Calculated properties

Measurements on LiO3 (Imm2) find a volume of 9.78 Å³/atom (diffraction). According to r2SCAN meta-GGA, LiO3 (P42nm) has an atomic volume of 11 A^3/atom.
At the r2SCAN+rVV10 level, BaVO2N (Cm) shows an atomic volume of 13 A^3/atom.
According to r2SCAN meta-GGA, Hf3V2Si3 (P63/mcm) has an atomic volume of 16 A^3/atom.
At the r2SCAN meta-GGA level, FeNi3Al2 (P-3m1) shows an atomic volume of 12 A^3/atom.
As measured, Pd2As (Cmc21) has a volume of 14.98 Å³/atom (diffraction). At the r2SCAN meta-GGA level, Pd2As (Imm2) (treated as non-magnetic) shows an atomic volume of 16 A^3/atom.
At the HSE06 hybrid DFT level, Li4Mn2AgAs3 (Imm2) shows an atomic volume of 17 A^3/atom.
According to r2SCAN+U, Li2CrO3 (R-3c) has an atomic volume of 8 A^3/atom.
Measurements on LiAlSi2O6 (C2/c) find a volume of 9.73 Å³/atom (293 K, diffraction). At the DFT (PBE) level, LiAlSi2O6 (P1) shows an atomic volume of 15 A^3/atom.
According to r2SCAN+D3, CuAuIBr (Cmme) has an atomic volume of 27 A^3/atom.
According to r2SCAN meta-GGA, Cs2BaSrCl6 (P21/c) (treated as non-magnetic) has an atomic volume of 38 A^3/atom.
At the HSEsol level, RbCdSb (P4/nmm) shows an atomic volume of 33 A^3/atom.
According to r2SCAN+rVV10, SBr4 (P213) has an atomic volume of 33 A^3/atom.
According to r2SCAN+rVV10, NiC6Bi2 (R-3m) has an atomic volume of 16 A^3/atom.
In experiments on Sr5Sn2As6 (Pbam), the volume is 28.80 Å³/atom (150 K, diffraction). According to r2SCAN meta-GGA, Sr5Sn2As6 (Pbam) has an atomic volume of 29 A^3/atom.
At the r2SCAN+U level, K2CuMnF6 (P4/m) shows an atomic volume of 14 A^3/atom.
At the r2SCAN+D3 level, HgIBr (P42mc) shows an atomic volume of 37 A^3/atom.
In experiments on KMnF3 (Pm-3m), the volume is 14.66 Å³/atom (190 K, diffraction). According to HSE06 hybrid DFT, cubic KMnF3 has an atomic volume of 15 A^3/atom.
At the r2SCAN meta-GGA level, Ba2ThMoO6 (I4/m) shows an atomic volume of 16 A^3/atom.
When Li3Pb (Fm-3m) is measured, the volume is 18.69 Å³/atom (diffraction). According to DFT (PBE), Li3Pb (Fm-3m) has an atomic volume of 19 A^3/atom.
At the r2SCAN meta-GGA level, Ba2Co2Al2F3 (P4/nmm) shows an atomic volume of 18 A^3/atom.
As measured, AuSe (C2/m) has a volume of 23.11 Å³/atom (diffraction). At the r2SCAN+rVV10 level, α-AuSe (C2/m) shows an atomic volume of 24 A^3/atom.
According to r2SCAN meta-GGA, BaBi2O6 (P-31m) has an atomic volume of 17 A^3/atom.
According to HSE06 hybrid DFT, TlIn2F7 (Cmmm) has an atomic volume of 16 A^3/atom.
According to DFT (PBE), Sc2Cu2Be15 (C2/m) has an atomic volume of 10 A^3/atom.
At the r2SCAN+rVV10 level, BaAg2Hg2S4 (P-1) shows an atomic volume of 24 A^3/atom.
At the rev-vdW-DF2 level, Si3I3Cl5 (P1) shows an atomic volume of 34 A^3/atom.
At the r2SCAN meta-GGA level, Li2Be(CO3)2 (P1) shows an atomic volume of 9 A^3/atom.
According to r2SCAN meta-GGA, Rb2LiYBr6 elpasolite (Fm-3m) has an atomic volume of 33 A^3/atom.
According to HSE06 hybrid DFT, K7As3 (P-6m2) has an atomic volume of 35 A^3/atom.
At the r2SCAN meta-GGA level, KNi5As3 (Cmcm) shows an atomic volume of 15 A^3/atom.
According to r2SCAN meta-GGA, La2Co2O5 (Pmc21) has an atomic volume of 14 A^3/atom.
According to r2SCAN+U, KFeSi2O6 (Fdd2) has an atomic volume of 16 A^3/atom.